First-principles data

* Mg3HgF8 (C2/m, no. 12): HSE theoretical smallest direct gap 5.498 eV
* Ge4SSe3 (Pm, no. 6): HSE06@PBE theoretical smallest direct gap 1.296 eV
* W4S5Se3 (Pm, no. 6), Pm order with 45% unlike pairs: LDA theoretical smallest direct gap 1.199 eV
* AlGaN2 (P4/mmm), on the lattice of ScGaN2: HSEsol theoretical smallest direct gap 1.952 eV
* InGaSeTe, sheet: HSE theoretical smallest direct gap 2.598 eV
* InGaO3 (R32): PBE0@PBE theoretical smallest direct gap 4.080 eV; vs experimental value: InGaO3 (β-Ga2O3 type, C2/m): band gap 3.3 eV (approximate)
* HfO2 (I4/m, no. 87), on the lattice of TiO2: GGA-PBEsol theoretical smallest direct gap 5.081 eV; vs experimental value: unstrained HfO2 (phase not stated): smallest direct gap 5.9 eV
* Pb2HfSnO6 (Pmm2, no. 25): r²SCAN theoretical smallest direct gap 3.289 eV
* ScIn2AlO6 (P-6m2, no. 187), on the lattice of ScGa2AlO6: HSE theoretical smallest direct gap 5.127 eV
* ZrGeO4 (P-4m2): r²SCAN theoretical smallest direct gap 1.482 eV
* demicheleite-(Cl) (BiSCl) (Pnma, no. 62): PBE0@PBE theoretical smallest direct gap 3.281 eV; vs experimental value: band gap 1.89 eV (experimental value quoted from Springer Materials)
* MgHgS2 (P-4m2, no. 115), -2.4% biaxial strain in the (001) plane: HSE06@PBE theoretical smallest direct gap 2.122 eV
* MgAl2O4 (R3m, no. 160), -1.5% biaxial strain in the (0001) plane, other dimensions held: HSE06@PBE theoretical smallest direct gap 6.431 eV
* K2CuSbCl6 (Fm-3m): GGA-PBEsol theoretical smallest direct gap 1.724 eV
* 3R-MoS2 (R3m, no. 160), +0.75% biaxial strain in the (0001) plane: PBE+D3(BJ) theoretical smallest direct gap 1.689 eV
* In4PAs3 (P-43m, no. 215), +0.8% uniaxial strain along [111]: HSE theoretical smallest direct gap 0.386 eV
* hexagonal La2O3, -0.8% biaxial strain in the (0001) plane: GW (G₀W₀@PBE) theoretical smallest direct gap 5.819 eV; vs experimental value: La2O3 (C-form, Ia-3): optical gap 5.6 eV (film, onset of strong absorption, UV absorption edge)
* ZrPtS4 (P2/m, no. 10): HSE theoretical smallest direct gap 1.673 eV
* YSc4InN6 (C2/m, no. 12): r²SCAN theoretical smallest direct gap 1.850 eV
* HfGe2SiO8 (Cmm2, no. 35): LDA theoretical smallest direct gap 2.500 eV
* LaYLu2O6 (Pm, no. 6), +2% uniaxial strain along [100], other dimensions held: GGA-PBEsol theoretical smallest direct gap 3.501 eV
* Zn2SeTe (P3m1, no. 156): AM05 theoretical smallest direct gap 0.569 eV; vs experimental value: ZnSe0.5Te0.5 (alloy, F-43m): band gap 2.3 eV
* InGaN2 (P3m1): GGA-PBEsol theoretical smallest direct gap 0.280 eV; vs experimental value: In0.5Ga0.5N (alloy, wurtzite, P63mc): band gap 1.75 eV (film, 295 K, optical absorption)
* NaLaZr2O6 (Pmm2, no. 25): r²SCAN theoretical smallest direct gap 4.229 eV